formula; symmetry; method; mean atomic volume [Å3/atom]; observed
monoclinic KFeAlH6; C2/m; r2SCAN+rVV10; 11.7; -
Mg2InH; P4/nmm; r2SCAN; 17.5; -
orthorhombic La2Sc2TeSe5; Amm2; r2SCAN+D4; 26.1; -
hexagonal Hf3TlC2; P63/mmc; PBEsol; 15.7; -
Ba4PdSb2; I-42d; r2SCAN+rVV10; 38.5; -
triclinic Na6(XeO6)(O2); P-1; r2SCAN; 12.8; -
NbO2; C2/m; r2SCAN+rVV10; 11.5; NbO2 (I41/a): volume = 11.59 Å³/atom (diffraction)
rhombohedral Sb2Se3; R-3m; r2SCAN+rVV10; 27.2; Sb2Se3 (Pnma): volume = 27.09 Å³/atom (diffraction)
monoclinic LaTaO4; C2/c; HSEsol; 13.4; LaTaO4 (Cmc21): volume = 13.72 Å³/atom (diffraction)
alpha-Ti; P63/mmc; r2SCAN; 17.3; volume = 17.64 Å³/atom (diffraction)
orthorhombic Zn3Te2S; Cmc21; r2SCANh; 25.2; -
monoclinic Te7Se2; P2/c; r2SCAN; 37.0; -
HfPtSn; F-43m; r2SCAN; 21.3; volume = 20.94 Å³/atom (diffraction)
CoGa2; Fm-3m; r2SCAN; 14.7; -
orthorhombic Gd2CuTiO6; Pmc21; r2SCAN+U; 13.2; -
orthorhombic YbPdSn2; Cmcm; r2SCAN; 22.6; volume = 22.63 Å³/atom (diffraction)
orthorhombic Pa3Rh3Sb4; Imm2; r2SCAN; 23.5; -
α-La2S3; -; r2SCAN+rVV10; 24.9; volume = 25.78 Å³/atom (diffraction)
rhombohedral CuScO2; -; r2SCAN+rVV10; 12.6; volume = 12.75 Å³/atom (diffraction)
cubic Sr3LaCo2H12; Pn-3m; r2SCAN; 11.2; -
triclinic CdZn5Se3S3; P1; HSE06; 22.4; -
cotunnite HfO2; Pnma; r2SCAN; 9.9; HfO2 (P21/c): volume = 11.53 Å³/atom (diffraction)
Zr5Mo; C2/m; r2SCAN; 21.7; -
cubic Cu3BS4; P-43m; r2SCAN; 15.7; -